| crystal | symmetry | system | theory | result | expt. |
|---|---|---|---|---|---|
| InAlO₃ | Cm | - | DFT (PBE) | a 12.14 Å; unit cell dimension b 3.131 Å; cell length c 6.470 Å; mass per unit volume 5.359 g cm⁻³; average nearest-neighbor distance 1.917 Å; ∠(a, c) of the conventional cell 106.9 ° | - |
| δ-GaSe | P6₃mc | - | r2SCAN+D3(BJ) | a 3.755 Å; cell length c 32.07 Å; mass per unit volume 5.045 g cm⁻³; average nearest-neighbor distance 2.444 Å; shortest Se–X distance (X in the first shell) 2.456 Å; largest Se–ligand distance in the first coordination shell 2.457 Å | a = 3.755, c = 31.99 Å (diffraction); GaSe (hexagonal, layered): density 5.03 g/cm³ |
| TiGaAl | I4₁md | uniaxial strain ∥ [001]: +1% | DFT (PBEsol) | a 3.889 Å; cell length c 24.36 Å; mass per unit volume 5.214 g cm⁻³; average nearest-neighbor distance 2.680 Å; shortest Ti–X distance (X in the first shell) 2.682 Å; largest Ti–ligand distance in the first coordination shell 3.039 Å | - |
| C | R3̄m | (0001)-plane biaxial strain: -2% | rev-vdW-DF2 | a 2.416 Å; cell length c 20.44 Å; mass per unit volume 2.317 g cm⁻³; average nearest-neighbor distance 1.395 Å; shortest C–X distance (X in the first shell) 1.395 Å; largest C–ligand distance in the first coordination shell 1.395 Å | unstrained C (hexagonal, P63/mmc): density 2.27 g/cm³ (293 K) |
| calcite-type ScBO₃ | - | - | DFT (PBE) | a 4.792 Å; cell length c 15.46 Å; mass per unit volume 3.363 g cm⁻³; average nearest-neighbor distance 1.538 Å | a = 4.75, c = 15.27 Å (calcite type), density 3.45 g/cm³ (calcite type) |
| Y4NiSn8 | Pmm2 | - | DFT (PBE) | a 4.391 Å; unit cell dimension b 4.428 Å; cell length c 16.88 Å | - |
| CaCdSbI | Pmm2 | under 1 GPa | DFT (PBE) | a 4.959 Å; unit cell dimension b 5.403 Å; cell length c 6.274 Å; mass per unit volume 3.962 g cm⁻³; average nearest-neighbor distance 2.897 Å; average nearest-neighbor distance at the 4-coordinate Sb site 2.891 Å | - |
| Mn₂Fe₃PdNi₄ | P4mm | - | DFT (PBE) | a 2.648 Å; cell length c 17.49 Å; mass per unit volume 8.373 g cm⁻³; average nearest-neighbor distance 2.533 Å | - |